DFT results

Compound & Symmetry & Case & Theory & Remark & Result & experiment \\
\hline
cuprite Cu2O & - & (001) plane strained biaxially by +0.75% & rigid-ion Morse (force field) & - & strain energy -0.118 meV atom⁻¹; average in-plane stress (tensile positive) -0.197 GPa & - \\
rock-salt TiN & Fm-3m & +3.6% biaxial strain in the (001) plane, other dimensions held & MEAM (force field) & - & strain energy 51.55 meV atom⁻¹; average in-plane stress (tensile positive) 21.60 GPa & - \\
FeCoPtNi & Pmmm & (010) plane strained biaxially by -1.2% & PET-OMat-S (machine-learned potential) & - & atomic volume 12.3 Å3/atom & - \\
MnZn3 & P6_3/mmc & uniaxially strained by +1% along [1-100] & DFT-PBEsol & - & theoretical band gap 0.00 eV & - \\
InGa4N5 & R3m & - & GFN1-xTB (tight binding) & - & atomic volume 13.7 Å3/atom & - \\
MgZnSiO4 & Imma & +2.4% strain along [001], no Poisson relaxation & SevenNet-0 (machine-learned potential) & - & strain energy 4.571 meV atom⁻¹; uniaxial stress (+ tensile, − compressive) 5.952 GPa & - \\
Hf2SSe3 & P-3m1 & (0001) plane strained biaxially by +2% & HSE06@PBE & - & theoretical band gap 1.33 eV & unstrained Hf2SSe3 (alloy, P-3m1): band gap 1.35 eV (300 K, optical absorption edge) \\
WC-type WN & - & uniaxially strained by +1% along [1-100] & DFT-PBEsol & - & average strain perpendicular to the loading direction -0.244 % & - \\
CdMnO2 & R-3m & (0001) plane strained biaxially by +2.25% & DFT-PBE & not the ground state & net spin moment 1.24 μB/atom & - \\
RuCo3Si8 & C2/m & at 1.5 GPa & AM05 & - & electronic density of states near the Fermi level (within about 0.4 eV) 0.399 states/eV per atom & - \\
CrNbN2 & P-6m2 & ferromagnetic (0001) planes stacked antiferromagnetically & DFT-PBE & doubtful: it includes the strain energy of another functional's geometry & energy referenced to the state obtained from a ferromagnetic (FM) initial guess 7.80 meV per Cr atom & - \\
SnSi2O6 & C2 & (001) plane strained biaxially by +0.8% & DFT-PBEsol & - & longest Si bond length in the first coordination shell 1.638 angstrom; out-of-plane strain ε⊥ for the (001) orientation -0.295 % & - \\
CdZnGa4O8 & F-43m & at 5 GPa & DFT (LDA) & - & theoretical direct gap Eg,dir 2.155 eV & - \\
Hg2SSe & P3m1 & - & DFT-PBE & - & E_f -0.19 eV per atom & - \\
SiSn & Pmma & (001) plane strained biaxially by +0.75% & GFN1-xTB (tight binding) & - & strain energy 0.663 meV atom⁻¹; average in-plane stress (tensile positive) 0.566 GPa & - \\
Ga2AlInAs3Sb & Pmm2 & (010) plane strained biaxially by -3% & DFT-PBEsol & - & atomic volume 24.4 Å3/atom & - \\
CoNiSn2 & Pnnm & - & PET-OMat-S (machine-learned potential) & - & bulk modulus 112 GPa & - \\
La2TiInO6 & P4/mmm & - & SevenNet-0 (machine-learned potential) & - & frequency of the lowest Γ-point optical mode (negative values denote imaginary frequencies) -216.8 cm-1 & - \\
BiSe & P63/mmc & on the lattice of InSe & DFT-r2SCAN & doubtful & electronic density of states near the Fermi level (within about 0.2 eV) 0.519 states/eV per atom; ⟨vF⟩ 7.359 10⁵ m/s & - \\
Li2FeTe2 & P-4m2 & -1% biaxial strain in the (001) plane & DFT-r2SCAN & not the ground state & electronic density of states near the Fermi level (within about 0.2 eV) 0.198 states/eV per atom; spin polarisation near the Fermi level -99.04 %; maximum local spin moment 3.471 μ_B & - \\
CsO3Cl & R3m & +1.5% (11-20) biaxial strain, out-of-plane dimension fixed & DFT-PBE & without LO-TO splitting & highest phonon wavenumber at q = 0 (without LO–TO splitting) 877 cm-1 & - \\
GeSiCSn & Pmn2_1 & uniaxially strained by -3% along [100] & DFT-PBEsol & - & electronic density of states near the Fermi level (within about 0.2 eV) 0.293 states/eV per atom; uniaxial stress (+ tensile, − compressive) -6.719 GPa & - \\
SrAl2SnO6 & P4/mmm & - & SevenNet-l3i5 (machine-learned potential) & without LO-TO splitting & highest phonon wavenumber at q = 0 (without LO–TO splitting) 795 cm-1 & - \\
Sr2TiRuO6 & P4/mmm & - & DFT-r2SCAN & - & electronic density of states near the Fermi level (within about 0.2 eV) 0.127 states/eV per atom & - \\
VCuCl2F & P2/m & - & HSEsol & not the ground state & maximum local spin moment 2.669 μ_B & - \\
TiOHCl & Pmm2 & - & DFT-r2SCAN & - & net spin moment 0.48 μB/atom & - \\
Ni2GeSi & P4/mmm & - & AM05 & doubtful: it relaxed to a cell whose proportions differ from the given one's by over 8% & atomic volume 11.9 Å3/atom & - \\
Ti2Ag & I4/mmm & - & DFT-PBE & - & atomic volume 17.4 Å3/atom & - \\
Fe2GaO4 & Imma & +1% biaxial strain in the (100) plane & MACE-MPA-0 (machine-learned potential) & - & atomic volume 11.5 Å3/atom & - \\
Ga5P4As & I-4m2 & cell parameters taken from In5P4As & LAK & doubtful: the gap is so narrow that the bands may be inverted & conduction-band effective mass 0.02 m0 & - \\
HfNbN2 & P-6m2 & uniaxially strained by -1% along [11-20] & DFT-PBEsol & - & electronic density of states near the Fermi level (within about 0.2 eV) 0.327 states/eV per atom; ⟨vF⟩ 4.750 10⁵ m/s; strain energy 1.528 meV atom⁻¹; uniaxial stress (+ tensile, − compressive) -4.779 GPa & - \\
BaCoPdAs2 & I-4m2 & - & PW91 & not the ground state; doubtful & maximum local spin moment 1.246 μ_B & - \\